DFT results

GeSiTi (space group C2/c, #15), +1% uniaxial strain along [001] by DFT (PBE) -> electronic density of states near the Fermi level (within about 0.2 eV) 0.384 states/eV per atom, E_strained − E_unstrained 1.250 meV/atom, tension-positive uniaxial stress 2.702 GPa
cinnabar-type HgTe by optB88-vdW -> V/N 32 Å³/atom [lab value: HgTe (F-43m): volume 33.85 Å³/atom (diffraction)]
Ge4NiPt3Zr4 (space group R3m, #160) by optB88-vdW -> hole effective mass (harmonic mean over directions) 0.484 m_e
ordered Zr0.25Hf0.75S2, freestanding sheet, on the lattice of ZrPb3S8 by PBE+rVV10L -> ionization potential (IP) 6.6 eV